Computed values

## Al1 Cu1 (11-20) (R-3m, No. 166), 5.5 Å thick film
LDA results
remark: doubtful: it includes the strain energy of another functional's geometry
specific surface energy: 1.62 J/m^2

## ilmenite-type lithium metatantalate (11-20), 5.3 Å thick film
HSE06@PBE results
computed bandgap energy: 5.83 eV
measured: bulk LiTaO3 (R3c): band gap 4.7 eV

## Al2 As1 P1 (P3m1, No. 156), neutral vacancy on the aluminum sublattice (V_Al) (site 5 of 6), supercell size: 48 atoms
PBE results
remark: doubtful: the moment doesn't fit the electron count, so bands are partly filled on this k-mesh
total magnetic moment per cell: 1.222 μ_B
largest local magnetic moment (spin contribution): 0.352 μ_B

## As7 Ga8 P1 (Cm, No. 8)
r2SCAN results
formation energy from the elements: -0.46 eV atom⁻¹

## Ge1 Si1 (R-3m, No. 166), substitutional antimony on the germanium site (Sb_Ge), 1 in every 14 substituted
r2SCAN results
remark: doubtful
substitutional energy: 1.08 eV

## Ge2 Si3 Sn1 (Imm2, No. 44), neutral vacancy on the germanium sublattice (V_Ge) (next to 4 Si), supercell size: 30 atoms
PBEsol results
computed gap between the highest occupied and lowest unoccupied levels: 0.000 eV

## LaYGeI2 (R3m), sheet, 1 layer
PBE results
remark: doubtful
ionisation energy: 4.61 eV

## As1 P1 Ru2 (Pmc2_1, No. 26)
MACE-MPA-0 (machine-learned potential) results
K0: 164 GPa

## F6 Mg2 Na1 Rb1 (P4/mmm, No. 123)
SevenNet-0 (machine-learned potential) results
volume: 13.2 Å³ per atom

## NbWO4 (P-421m), (100) surface, 9.9 Å film
r2SCAN results
remark: doubtful: it includes the strain energy of another functional's geometry
specific surface energy: 1.30 J/m^2

## Fe2SSe (P4mm), sheet, 4 layers
rSCAN results
remark: doubtful
D(E) averaged from about 0.2 eV below to about 0.2 eV above EF: 0.570 states/eV per atom

## Ba2 Bi2 O2 Se3 (C2/m, No. 12)
SevenNet-l3i5 (machine-learned potential) results
volume: 27.5 Å³ per atom
measured: Ba2 Bi2 O2 Se3 (P21/c): volume 26.45 Å³/atom (295 K, diffraction)

## InAlSe3 (R32)
PBE results
formation energy from the elements: -0.60 eV atom⁻¹

## Sb4 Se1 Te5 (P2/m, No. 10)
r2SCAN+D3(BJ) results
formation energy from the elements: -0.16 eV atom⁻¹

## Hf1 Se6 Ta1 Zr1, 2D form
PBEsol results
workfunction: 5.01 eV

## Au1 Pt3 (001) (C2/c, No. 15), 6.9 Å thick film
EAM (force field) results
specific surface energy: 1.07 J/m^2